Calculated properties

Compound	Symmetry	System	Theory	Remark	Result	measured
trigonal CaAg₂Te₂	P-3m1	-	HSE06 hybrid DFT	-	computed smallest direct band-gap energy Eg,dir 1.83 eV; computed band gap including spin-orbit coupling 1.56 eV	-
double perovskite La₂MgGeO₆	-	-	HSE06 hybrid DFT	-	computed smallest direct band-gap energy Eg,dir 6.12 eV; computed band gap including spin-orbit coupling 6.00 eV	-
cubic antiperovskite Sr₃BiN	-	-	r²SCANh	-	computed smallest direct band-gap energy Eg,dir 1.07 eV; computed band gap including spin-orbit coupling 0.80 eV; mass per unit volume 5.67 g/cm^3; energy relative to the most stable decomposition products -172 meV/atom	optical gap 0.89 eV (at an unstated temperature, by diffuse reflectance, on a powder), band gap 0.89 eV (powder, diffuse reflectance)
monoclinic CaGa₂O₄	-	-	HSE06 hybrid DFT	-	computed smallest direct band-gap energy Eg,dir 4.88 eV	-
tetragonal Cu₂BeGeS₄	I-42m	-	HSE06 hybrid DFT	-	computed smallest direct band-gap energy Eg,dir 1.60 eV; computed band gap including spin-orbit coupling 1.51 eV	-
tetragonal BaCrO₄	I4₁/a	-	HSE06 hybrid DFT	-	computed smallest direct band-gap energy Eg,dir 4.12 eV; computed band gap including spin-orbit coupling 4.06 eV	BaCrO4 (Pnma): band gap 2.63 eV (powder, UV-visible diffuse reflectance)
orthorhombic BiAuO₂	Cmcm	-	HSE06 hybrid DFT	-	computed smallest direct band-gap energy Eg,dir 2.10 eV; computed band gap including spin-orbit coupling 1.27 eV; mass per unit volume 8.96 g/cm^3; energy relative to the most stable decomposition products 69 meV/atom	-
sulvanite-type Cu3VTe4	P-43m	-	HSE06 hybrid DFT	-	computed smallest direct band-gap energy Eg,dir 1.35 eV	-
cubic ErAlF₆	Fm-3m	-	HSE06 hybrid DFT	4f levels left out	computed smallest direct band-gap energy Eg,dir 9.59 eV; computed band gap including spin-orbit coupling 9.58 eV	-
AgAsTeO6	P312	-	HSE06 hybrid DFT	-	computed smallest direct band-gap energy Eg,dir 2.79 eV	-
tetragonal SnGe₂Si	I-42d	-	HSE06 hybrid DFT	-	computed smallest direct band-gap energy Eg,dir 1.05 eV; computed band gap including spin-orbit coupling 0.87 eV; mass per unit volume 4.92 g/cm^3; energy relative to the most stable decomposition products 43 meV/atom	-
AgAl3As2Te2	Pm	-	HSE06 hybrid DFT	-	computed smallest direct band-gap energy Eg,dir 1.26 eV; computed band gap including spin-orbit coupling 1.18 eV	-
tetragonal Ca₄TeS₃	I4/mmm	-	HSE06 hybrid DFT	-	computed smallest direct band-gap energy Eg,dir 3.01 eV	-
cubic CoPS	P2₁3	-	HSE06 hybrid DFT	-	computed smallest direct band-gap energy Eg,dir 2.46 eV	-
rhombohedral TlYSe₂	R-3m	-	HSE06 hybrid DFT	-	computed smallest direct band-gap energy Eg,dir 2.58 eV	-
orthorhombic Cs₂(NO₂)(NO₃)	Ima2	-	HSE06 hybrid DFT	-	computed smallest direct band-gap energy Eg,dir 4.34 eV; computed band gap including spin-orbit coupling 4.25 eV	-
rhombohedral Sr₃MgIrO₆	R-3c	-	HSE06 hybrid DFT	-	computed smallest direct band-gap energy Eg,dir 1.48 eV	-
orthorhombic NaP	P2₁2₁2₁	-	r2SCAN meta-GGA	-	computed smallest direct band-gap energy Eg,dir 1.23 eV	-
monoclinic TlAlI₄	P2₁/c	-	HSE06 hybrid DFT	-	computed smallest direct band-gap energy Eg,dir 4.35 eV; computed band gap including spin-orbit coupling 3.65 eV	-
orthorhombic TmAlS₃	Ama2	-	HSE06+D3	4f levels left out	computed smallest direct band-gap energy Eg,dir 3.22 eV; computed band gap including spin-orbit coupling 3.20 eV	-
monoclinic Li₂Nb₄O₁₁	Cc	no spin	r²SCANh	-	computed smallest direct band-gap energy Eg,dir 4.45 eV; mass per unit volume 4.53 g/cm^3	-
rhombohedral ZnHfO₃	R3c	-	HSE06 hybrid DFT	-	computed smallest direct band-gap energy Eg,dir 5.38 eV; computed band gap including spin-orbit coupling 5.38 eV	-
triclinic SbTeS₅	P1	-	HSE06 hybrid DFT	-	computed smallest direct band-gap energy Eg,dir 2.16 eV; computed band gap including spin-orbit coupling 1.93 eV	-
orthorhombic ZnP	Pbca	-	HSE06 hybrid DFT	-	computed smallest direct band-gap energy Eg,dir 1.82 eV	-
monoclinic K₃YF₆	-	-	HSE06 hybrid DFT	-	computed smallest direct band-gap energy Eg,dir 8.84 eV	-
tetragonal Tl₂HgSnTe₄	I-42m	-	HSE06 hybrid DFT	-	computed smallest direct band-gap energy Eg,dir 0.81 eV	-
orthorhombic SmBiS₃	Pnma	-	HSE06 hybrid DFT	4f levels left out	computed smallest direct band-gap energy Eg,dir 2.29 eV	-
tetragonal LaOBr	P4/nmm	-	HSE06 hybrid DFT	-	computed smallest direct band-gap energy Eg,dir 5.49 eV; computed band gap including spin-orbit coupling 5.37 eV; mass per unit volume 5.50 g/cm^3; energy relative to the most stable decomposition products -142 meV/atom	band gap 5.35 eV (powder, diffuse reflectance), density 6.11 g/cm³ (PbFCl type, X-ray density from lattice constants, X-ray diffraction)
tetragonal BaHfN₂	P4/nmm	-	HSE06 hybrid DFT	-	computed smallest direct band-gap energy Eg,dir 2.36 eV; computed band gap including spin-orbit coupling 2.25 eV; mass per unit volume 7.99 g/cm^3; energy relative to the most stable decomposition products -114 meV/atom	smallest direct gap 2.18 eV (298 K, diffuse reflectance), band gap 2.17 eV (polycrystal, optical absorption edge)
defect chalcopyrite ZnGa₂Se₄	-	-	HSE06 hybrid DFT	-	computed smallest direct band-gap energy Eg,dir 2.49 eV; mass per unit volume 5.04 g/cm^3; energy relative to the most stable decomposition products -26 meV/atom	band gap 2.2 eV (defect chalcopyrite, 298 K, approximate), density 5.21 g/cm³ (defect chalcopyrite, structure type marked uncertain)
tetragonal Cd₄BeTe₅	I-4	-	HSE06 hybrid DFT	-	computed smallest direct band-gap energy Eg,dir 1.92 eV; computed band gap including spin-orbit coupling 1.62 eV	-
Ca2H3Br	P-3m1	-	HSE06 hybrid DFT	-	computed smallest direct band-gap energy Eg,dir 2.85 eV	-